ZnKSbBr2Cl4 (C2); PET-OMat-S (machine-learned potential) (remark: without LO-TO splitting); highest zone-center phonon: 226 cm-1
WNb6 (I4/mmm); PET-OMat-S (machine-learned potential) (remark: without LO-TO splitting); highest zone-center phonon: 219 cm-1
PbHgY (P63mc); DFT-HSE06 (remark: without LO-TO splitting); highest zone-center phonon: 157 cm-1
BiSrCsBr6 (P-31c); PET-MAD-S 1.6 (machine-learned potential) (remark: without LO-TO splitting); highest zone-center phonon: 175 cm-1
C4H6I2N2Zn (Cmcm), external pressure of 4 GPa; r²SCAN+D3(BJ) (remark: without LO-TO splitting); highest zone-center phonon: 3213 cm-1
Ga2In2Sb3As (Pm); PET-MAD-S 1.6 (machine-learned potential) (remark: without LO-TO splitting); highest zone-center phonon: 222 cm-1
PdSrS2O (Cmcm); DFT-PBEsol (remark: without LO-TO splitting); highest zone-center phonon: 521 cm-1
WPd8 (I4/mmm); DFT-PBEsol (remark: without LO-TO splitting); highest zone-center phonon: 226 cm-1
CdAg2SiS4 (Pmn21); PET-OMAD-S (machine-learned potential) (remark: without LO-TO splitting); highest zone-center phonon: 511 cm-1
YPd4Cu2Al (R-3m); PET-OMAD-S (machine-learned potential) (remark: without LO-TO splitting); highest zone-center phonon: 357 cm-1
Sb3Al5PAs7 (R3m); MACE-MPA-0 (machine-learned potential) (remark: without LO-TO splitting); highest zone-center phonon: 427 cm-1
WV8 (I4/mmm); PET-OMAD-S (machine-learned potential) (remark: without LO-TO splitting); highest zone-center phonon: 241 cm-1
CO2 (P42/mnm), external pressure of 0.5 GPa; PBEsol+D3 (remark: without LO-TO splitting); highest zone-center phonon: 2364 cm-1 [experiment: CO2 (alpha-CO2 (cubic), Pa-3): highest zone-centre phonon = 2344 cm⁻¹ (film, 65 K, infrared transmission spectroscopy)]
PtSn2Te6 (P-3m1); BEEF-vdW (remark: without LO-TO splitting); highest zone-center phonon: 170 cm-1
In5LiLa (P4/mmm); SevenNet-0 (machine-learned potential) (remark: without LO-TO splitting); highest zone-center phonon: 339 cm-1
Au2Zr2C (R-3m); DFT-HSE06 (remark: without LO-TO splitting); highest zone-center phonon: 580 cm-1
AgPrO3 (R-3c); SevenNet-0 (machine-learned potential) (remark: without LO-TO splitting); highest zone-center phonon: 500 cm-1
Rh2PbS6 (P-31m); DFT-PBEsol (remark: without LO-TO splitting); highest zone-center phonon: 338 cm-1
Ir4FeCa2Ge3 (P-4m2); PET-OMat-S (machine-learned potential) (remark: without LO-TO splitting); highest zone-center phonon: 273 cm-1
α-BeO; DFT-PBEsol (remark: without LO-TO splitting); highest zone-center phonon: 871 cm-1 [experiment: highest zone-centre phonon = 1097 cm⁻¹ (bromellite, Raman)]
AgHBr2 (I4/mcm); WC (remark: without LO-TO splitting); highest zone-center phonon: 1071 cm-1
Co3Ni3Sn2 (Pm); MACE-MPA-0 (machine-learned potential) (remark: without LO-TO splitting); highest zone-center phonon: 222 cm-1
C26H12F6P2S4 (P-1); r²SCAN+D3(BJ) (remark: without LO-TO splitting); highest zone-center phonon: 3223 cm-1
hexagonal VB2, -1.6% biaxial strain parallel to (0001); DFT-PBEsol (remark: without LO-TO splitting); highest zone-center phonon: 1006 cm-1